formula	space group	case	experimental value	theory	remark	volume [Å³ per atom]
hexagonal ScIn2AlO6	P-6m2, hexagonal	-	-	DFT-LDA	-	11.6
monoclinic MoW3S6Se2	Cm, monoclinic	-1.6% strain applied along the [001] axis	-	PET-OMAD-S+D3(BJ) (machine-learned potential)	-	16.9
cuprite Cu2O	-	-3% strain applied along the [111] axis	unstrained Cu2O (Pn-3m): volume 12.96 Å³/atom (diffraction)	PET-MAD-S 1.6 (machine-learned potential)	-	12.7
TaNbN2	Pm	-1% uniaxial strain along [100]	-	PET-OMat-S (machine-learned potential)	-	11.6
tetragonal ordered Hf0.5Zr0.5O2	P-4m2, tetragonal	-	-	DFT (PBEsol)	-	11.0
matlockite-type LaOI	-	-	volume 26.12 Å³/atom (diffraction)	DFT (PBE)	-	29.4
tetragonal KNiPS4	P42/mnm, tetragonal	under biaxial strain of +3% in the (001) plane	-	PET-OMat-S (machine-learned potential)	-	29.2
LaYO3	P3m1	-	-	SevenNet-l3i5 (machine-learned potential)	-	15.3
eta-Hf3N2	R-3m	+2% uniaxial strain along [0001]	-	RPBE	-	14.5
K3Ta2NbO9	P4/mmm	-	-	r2SCAN+D3(BJ)-ATM	-	12.7
monoclinic CoAg2Cu	P2/m, monoclinic	under biaxial strain of +0.8% in the (010) plane	-	EAM (force field)	-	14.7
rhombohedral MgAl2HfO6	R32, rhombohedral	-	-	MACE-MPA-0+D3(BJ) (machine-learned potential)	-	9.4
AlSb	-	under biaxial strain of +3% in the (111) plane	unstrained AlSb (F-43m): volume 28.86 Å³/atom (diffraction)	r2SCAN meta-GGA	-	30.7
orthorhombic HfSi	Cmmm, orthorhombic	-	HfSi (Pnma): volume 16.97 Å³/atom (diffraction)	PET-OMat-S (machine-learned potential)	doubtful: it relaxed to a cell whose proportions differ from the given one's by over 8%	17.8
BiSbTe3	P2/m	-	-	vdW-DF-cx	-	33.5
cubic CuOsCa2O6	Fm-3m, cubic	-	-	r2SCAN meta-GGA	doubtful	11.6
monoclinic MnBi2SnO6	Cm, monoclinic	-	-	SevenNet-0 (machine-learned potential)	-	15.3
orthorhombic NbMoO5	Amm2, orthorhombic	-	-	DFT (PBE)	-	13.8
orthorhombic Mg2Cd3ZnTe6	C222, orthorhombic	-	-	DFT (PBE)	-	34.5
tetragonal Ga2S2Te	I41md, tetragonal	-	-	DFT (PBE)	-	27.0
tetragonal HgGa2S4	P-42m, tetragonal	-	HgGa2S4 (I-4): volume 22.21 Å³/atom (diffraction)	PET-OMAD-S+D3(BJ) (machine-learned potential)	-	21.3
tetragonal YScAlN3	I4mm, tetragonal	-	-	DFT (PBE)	-	12.0
monoclinic Mn2SnMoO7	Cm, monoclinic	under biaxial strain of +2% in the (001) plane	-	DFT-LDA	-	13.6
rhombohedral ordered Cd0.2Zn0.8O	R3m, rhombohedral	-	-	DFT (PBE)	-	13.2